1. (010)-oriented GeSi₂N₄ surface (#11), 7.4 Å thick film: PBE0@PBE E_vac − E_CBM 4.10 eV
2. (010)-oriented GaIn₂Sc₃N₆ surface (#12), 14.4 Å thick film: PBEsol E_vac − E_CBM 3.39 eV
3. (010)-oriented SnHfO₄ surface (#65), 13.6 Å thick film: PBE E_vac − E_CBM 5.45 eV
4. 4H-SnSe₂ (#186), two-dimensional crystal, 2 monolayers: r²SCAN+D3(BJ) E_vac − E_CBM 5.33 eV; vs experiment: SnSe2 (P-3m1): electron affinity 5.18 eV (n-type)
5. 3R-MoS2 (R3m), sheet, 1 layer: PBEsol E_vac − E_CBM 4.18 eV; vs experiment: MoS2 (P63/mmc): electron affinity 4 eV
6. galena (PbS), (001) face, 14.9 Å thick film: HSE06 E_vac − E_CBM 3.28 eV; vs experiment: PbS (Fm-3m): electron affinity 4.6 eV (300 K)
7. tetragonal SnBaF₄, two-dimensional crystal, 2 monolayers: revPBE+D3(BJ) E_vac − E_CBM 1.98 eV
8. (100)-oriented β-Ga₂O₃ surface (#12), 11.9 Å thick film: PBEsol E_vac − E_CBM 4.88 eV; vs experiment: electron affinity 4 eV (single crystal, (100) face, photoemission spectroscopy)
9. (110)-oriented rock-salt YN surface (#225), 10.3 Å thick film: PBEsol E_vac − E_CBM 2.42 eV
10. B2NP (R3m), (11-20) surface, 7.2 Å film: PBE E_vac − E_CBM 4.73 eV
11. NaSi2N3 (Cmc21), (110) surface, 14.3 Å film: PBEsol E_vac − E_CBM 1.29 eV
12. ZnMg₂O₃, thin (001)-oriented layer, thickness ≈ 9 Å, indexed as {110} in the underlying cubic cell: PBE E_vac − E_CBM 3.03 eV
13. BiSb3S2Te4 (Cm), (010) surface, 4.2 Å film: HSE03 E_vac − E_CBM 3.49 eV
14. (11-20)-oriented PtK₂C₂ surface (#164), 10.4 Å thick film: r²SCAN+rVV10 E_vac − E_CBM 1.52 eV
15. hexagonal MoTe₂, two-dimensional crystal, number of layers: 1: vdW-DF-cx E_vac − E_CBM 3.90 eV; vs experiment: MoTe2 (P63/mmc): electron affinity 4.14 eV (film, 5.6 nm, UPS valence edge combined with the Tauc gap)
16. BiSb₃Se₃Te₃ (#8), two-dimensional crystal, 2 monolayers: PBE0@PBE E_vac − E_CBM 4.28 eV